First-principles data

ZrRh2 (space group Fd-3m) was studied in PBEsol+DMFT, where its computed band gap equals 0.00 eV.
Within r2SCAN, c-BAs (pressurized to 3 GPa) is found to have a volume of 13.4 Å³/atom. In experiments on BAs (F-43m) at ambient pressure, the volume is 13.63 Å³/atom (diffraction).
Mn (space group R-3m) was studied in HSE06 (remark: without LO-TO splitting), where its highest zone-center phonon equals 275 cm-1.
NaIF (space group I4/mmm) was studied in HSE06, where its computed smallest direct gap equals 1.567 eV.
Within WC, Hf3ZrCN2 (space group I4mm) is found to have a density of states within about 0.2 eV of the Fermi level of 0.495 states/eV per atom.
Within PET-OMAD-S (machine-learned potential), K2MgCdSb2 (space group P-4m2) is found to have a volume of 30.9 Å³/atom.
Within HSE06, MgCd3Hg2S6 (space group P3m1) (uniaxial strain ε = -0.8% along [11-20]) (remark: without LO-TO splitting) is found to have a highest zone-center phonon of 367 cm-1.
Zn2SnSiAs4 (space group I-42m) (pressurized to 0.5 GPa) was studied in HSE06, where its change in volume equals -0.711 %.